First-principles data

MACE-MPA-0 (machine-learned potential) run on CoCu2Al (P4/mmm, No. 123) finished: elastic constant C11 = 128.4 GPa, elastic constant C12 = 153.8 GPa, elastic constant C13 = 130.9 GPa, elastic constant C33 = 183.7 GPa, elastic constant C44 = 99.21 GPa
WC run on BaAl2SnO6 (R32), at 2.5 GPa (remark: doubtful: the gap is so narrow that the bands may be inverted) finished: hole mass (harmonic mean over directions) = 0.990 m_e
AM05 run on GaAlAs2 (P3m1), +2% biaxial strain in the (0001) plane, other dimensions held finished: energy relative to the unstrained cell = 9.044 meV/atom, mean in-plane stress, positive in tension = 3.154 GPa
HSE06@PBE run on Mg4I5Br3, sheet, biaxially strained in plane by +1.5% finished: ionization energy = 7.2 eV
rev-vdW-DF2 run on TaSnS2Te2 (P-6m2, No. 187) finished: volume = 24 Å³/atom
DFT (r2SCAN) run on MnO2 (P4_2nm, No. 102), +0.5% axial strain in the [110] direction finished: mean transverse strain = -0.078 %
DFT (PBE) run on GeSe, sheet, +3% biaxial strain in its plane finished: electron affinity = 3.6 eV
DFT (PBEsol) run on Ru4GeSi3 (R3, No. 146) finished: volume = 13 Å³/atom
DFT (r2SCAN) run on InGaSe2, sheet finished: mean in-plane Young's modulus of the sheet = 63.54 N/m
hybrid DFT (HSE06) run on nichromite (NiCr2O4) finished: largest spin moment on one atom = 2.435 μB; vs lab value: NiCr2O4 (Fddd): ordered moment 1.83 μB (for Ni, 2 K, neutron powder diffraction)
DFT (PBE) run on MnCoP (P-62m), +1.2% biaxial strain in the (0001) plane finished: strain normal to the (0001) plane = -1.058 %
r²SCAN+rVV10 run on PbCdSSe (R3m), +3% biaxial strain in the (0001) plane finished: strain normal to the (0001) plane = -1.924 %
DFT (PBE) run on NbVC2 (R-3m, No. 166) finished: formation energy = -0.5 eV/atom
BLYP run on Ga6As (R-3m, No. 166) finished: density of states within about 0.4 eV of the Fermi level = 0.389 states/eV per atom
DFT (r2SCAN) run on Li2GeO3 (Cmc21), +1% biaxial strain in the (010) plane finished: calculated smallest direct gap = 4.559 eV; vs lab value: unstrained Li2GeO3 (Cmc21): optical gap 6.0 eV
DFT (LDA) run on CuIn2Bi2 (I4mm, No. 107) finished: volume = 24 Å³/atom
hybrid DFT (HSE06) run on VWO5 (Pmn2_1, No. 31), biaxial ε∥ = +2.4%, (001) plane finished: calculated band gap = 2.0 eV
DFT (PBE) run on Pd5Al3 (Pbam, No. 55), (010) in-plane biaxial strain of +3%, no out-of-plane cell relaxation finished: density of states within about 0.4 eV of the Fermi level = 0.343 states/eV per atom
DFT (PBE) run on Mg2CdHgTe4 (Cm, No. 8), biaxial ε∥ = -1%, (010) plane finished: calculated band gap = 0.9 eV
hybrid DFT (HSE06) run on In2SeS (Pnma, No. 62) finished: calculated band gap = 1.5 eV
PBE+D3(BJ) run on Sn3GeSSe7, sheet finished: calculated smallest direct gap = 0.604 eV
DFT (PBE) run on TiNbMo2 (C2/m, No. 12), strained +4.5% in shear between [001] and [010] finished: lowest optical phonon at the zone centre (negative if imaginary) = 157.2 cm⁻¹
DFT (PBEsol) run on MoAg (Cmmm, No. 65), +2% axial strain in the [001] direction finished: longest distance from Ag to its first shell of neighbours = 3.012 Å, mean transverse strain = -0.558 %
PET-OMAD-S (machine-learned potential) run on PbSn4Se5 (I4/mmm, No. 139) finished: formation energy = -0.5 eV/atom
DFT (PBEsol) run on ScAlO3 (P6_3/mmc, No. 194) finished: hole mass (harmonic mean over directions) = 1.086 m_e, shear modulus (Hill average) = 104.7 GPa, Young's modulus (Hill average) = 268.6 GPa, elastic constant C11 = 328.2 GPa, elastic constant C12 = 149.7 GPa; vs lab value: ScAlO3 (perovskite, Pnma): shear modulus 140 GPa (isotropic aggregate value)
PBE+D3 run on SnSSe, sheet finished: calculated band gap = 1.0 eV
GLLB-SC run on ZnAl2ZrN4 (Pm, No. 6) finished: mean electron effective mass = 0.36 m_e
PBE0 run on cubic double perovskite Sr2NiWO6 finished: calculated band gap = 4.7 eV; vs lab value: Sr2NiWO6 (I4/m): optical gap 3.17 eV (from a Tauc plot for direct transitions, at room temperature, by diffuse reflectance, on a powder)
GLLB-SC run on ScGe2SbS5 (P3m1, No. 156) finished: mean electron effective mass = 0.75 m_e
DFT (PBEsol) run on RuAl (R-3m, No. 166) finished: formation energy = -0.3 eV/atom; vs lab value: RuAl (Pm-3m): formation enthalpy -124.1 kJ/mol (powder, direct synthesis calorimetry)
DFT (PBE) run on LiBiO2 (R-3m, No. 166) finished: lattice constant a = 3.470 Å, lattice constant c = 15.88 Å, density = 7.457 g/cm³, mean distance to the nearest neighbour = 2.389 Å
DFT (PBEsol) run on cubic BAs (F-43m, No. 216), strained +3.38% in shear between [001] and [110] finished: mean distance to the nearest neighbour = 2.049 Å, shortest distance from As to its first shell of neighbours = 2.049 Å, longest distance from As to its first shell of neighbours = 2.090 Å